DFT results

With PW91, we obtain for HfN (space group P6_3/mmc) (uniaxial strain ε = +1.2% along [0001]) (remark: doubtful) an average Fermi velocity of 5.042 10⁵ m/s. With r2SCAN, we obtain for TiGe (space group P6_3/mmc) (remark: doubtful) an average Fermi velocity of 3.041 10⁵ m/s. Calculations on L12 Pt3Zn (space group Pm-3m) with PBEsol (remark: doubtful) yield an average Fermi velocity of 4.078 10⁵ m/s. Calculations on Cu2ClF (space group P4/mmm) with PBEsol yield an average Fermi velocity of 2.019 10⁵ m/s. With MS2, we obtain for delta-TaN (space group Fm-3m) an average Fermi velocity of 10.17 10⁵ m/s. With LAK, we obtain for Heusler TiCo2Sn (pressure: 4.5 GPa) an average Fermi velocity of 4.525 10⁵ m/s and a maximum spin magnetic moment on a single atom of 1.364 Bohr magnetons. When TiCo2Sn (Fm-3m) at ambient pressure is measured, the ordered moment is 1.03 μB (for Co, Moment per Co). Calculations on InGaPSb (space group P3m1) with PW91 (remark: doubtful) yield an average Fermi velocity of 3.536 10⁵ m/s. Calculations on MnZn (space group Pm-3m) with LDA (remark: doubtful) yield an average Fermi velocity of 2.574 10⁵ m/s. Calculations on L12 Pd3Fe with PBE (remark: doubtful) yield an average Fermi velocity of 2.875 10⁵ m/s. With LDA, we obtain for AgBiSe2 (space group P4/mmm) (remark: doubtful) an average Fermi velocity of 3.723 10⁵ m/s. With LDA (VWN), we obtain for ReFePtNi (space group Pmmm) (keeping the MnFePtNi lattice) (remark: doubtful) an average Fermi velocity of 2.265 10⁵ m/s. Calculations on Cu3Au-type PtNi3 with r2SCAN (remark: doubtful) yield an average Fermi velocity of 2.545 10⁵ m/s. Calculations on Ti (space group P6/mmm) with rev-vdW-DF2 yield an average Fermi velocity of 2.287 10⁵ m/s. With PBE, we obtain for In2NSb (space group R3m) (uniaxial strain ε = +0.75% along [11-20]) (remark: doubtful) an average Fermi velocity of 4.923 10⁵ m/s. Calculations on MoNbN2 (space group P4/mmm) with PBEsol (remark: doubtful) yield an average Fermi velocity of 5.582 10⁵ m/s. With PBEsol, we obtain for FeMnSSe (space group R3m) ((10-10)-plane biaxial strain: +2.4%) an average Fermi velocity of 2.942 10⁵ m/s, a maximum spin magnetic moment on a single atom of 3.381 Bohr magnetons, a strain-induced change in total energy of 9.010 meV/atom and an average in-plane normal stress (+ tensile, − compressive) of 4.149 GPa.